First-principles data

| Crystal | Symmetry | Method | Remark | Volume [Å³/atom] | experimental value |
|---|---|---|---|---|---|
| PrPt | Pnma, No. 62 | HSE06+D3 | - | 23.3 | - |
| tetragonal Ru2Ge3 | - | PBE+D3 | - | 15.2 | volume = 14.76 Å³/atom (diffraction) |
| cotunnite-type lead(II) bromide | - | LAK | - | 33.1 | volume = 30.32 Å³/atom (diffraction) |
| inverse spinel magnesium ferrite | Imma, No. 74 | r²SCAN+D3 | D3 may have made this false | 10.3 | MgFe2O4 (P4122): volume = 9.98 Å³/atom (diffraction) |
| D019 yttrium trialuminide | P6_3/mmc, No. 194 | vdW-DF2 | - | 20.6 | - |
| orthorhombic Ni4B3 | - | MACE-MPA-0 (a learned potential that was trained on PBE), at its own relaxed structure and not DFT's | - | 8.3 | volume = 8.36 Å³/atom (diffraction) |
| half-Heusler HfNiSn | F-43m | PBE0 | - | 18.7 | volume = 18.76 Å³/atom (diffraction) |
| Ag8GeS6 | Pna2_1, No. 33 | HSEsol | - | 19.5 | volume = 19.99 Å³/atom (diffraction) |
| PrNi5 | P6/mmm, No. 191 | BEEF-vdW | - | 14.6 | volume = 14.12 Å³/atom (diffraction) |
| Pb3Bi(PO4)3 | Cc, No. 9 | GGA-PBEsol | - | 14.8 | - |
| WCl4 | C2/m | revPBE | - | 38.8 | - |
| B2 PdAl | Pm-3m, No. 221 | revPBE+D3 | - | 13.7 | - |
| hexagonal terbium indate | P6_3cm, No. 185 | HSE06+D3 | - | 13.8 | volume = 14.14 Å³/atom (273 K, diffraction) |
| PrB6 | Pm-3m | optB88-vdW | - | 10.2 | volume = 10.00 Å³/atom (diffraction) |
| w-aluminum nitride | - | rev-vdW-DF2 | - | 10.6 | volume = 10.43 Å³/atom (diffraction) |
| D024 TiNi3 | - | GGA-PBEsol | - | 11.3 | volume = 11.67 Å³/atom (diffraction) |
| BaV6O11 | P6_3/mmc, No. 194 | BEEF-vdW | - | 11.1 | - |
| Sr2SnS3F2 | Pnma, No. 62 | vdW-DF2 | - | 22.6 | volume = 20.79 Å³/atom (diffraction) |
| neodymium hexaboride | Pm-3m, No. 221 | SCAN | - | 10.0 | volume = 10.05 Å³/atom (diffraction) |
| fluorite-type barium fluoride | - | DFT-LDA | - | 18.4 | volume = 19.86 Å³/atom (diffraction) |
| ZrAu2 | I4/mmm | r²SCAN+rVV10 | - | 18.5 | - |
| strontium hafnate | Pnma, No. 62 | GGA-PBEsol | - | 13.5 | - |
| tetragonal CsAuCl3 perovskite | I4/mmm, No. 139 | r2SCAN meta-GGA | - | 30.6 | volume = 30.49 Å³/atom (diffraction) |
| ZnAs2 | P21/c | LAK | - | 24.6 | volume = 23.29 Å³/atom (diffraction) |